First-principles data

PET-OMat-S (machine-learned potential) run on CsCl-type CoSi, +1.2% (111) biaxial strain finished: volume = 10.9 Å³/atom
SevenNet-0 (machine-learned potential) run on Ca2RuO4 (space group Cmce, #64), -1.5% [010] uniaxial strain finished: volume = 12.8 Å³/atom; vs experiment: unstrained Ca2RuO4 (Pbca): volume = 12.69 Å³/atom (diffraction)
DFT-PBEsol run on Sr2TiSnO6 (space group P4/mmm), at 4 GPa finished: volume = 12.3 Å³/atom
PET-MAD-S 1.6 (machine-learned potential) run on LaAlO3 (space group I4/mcm, #140), -1.5% [001] uniaxial strain finished: volume = 10.7 Å³/atom; vs experiment: unstrained LaAlO3 (Pm-3m): volume = 11.11 Å³/atom (diffraction)
DFT-PBEsol run on LiTaO3 (space group Pm-3m) finished: volume = 12.2 Å³/atom; vs experiment: LiTaO3 (R3c): volume = 10.56 Å³/atom (diffraction)
DFT-PBE run on TaCuRhCo (space group Pmmm, #47), at 7.5 gigapascals finished: volume = 13.0 Å³/atom
PET-OMat-S+D3(BJ) (machine-learned potential) run on tetragonal PbTiO3 (space group P4mm, #99), +0.75% [110] uniaxial strain (remark: doubtful: it relaxed to a cell whose proportions differ from the given one's by over 8%) finished: volume = 12.8 Å³/atom; vs experiment: unstrained PbTiO3 (P4mm): volume = 12.66 Å³/atom (90 K, diffraction)
DFT-PBEsol run on Nb3Co3Ge2Si (space group P-62m, #189), -2% (10-10) biaxial strain finished: volume = 13.3 Å³/atom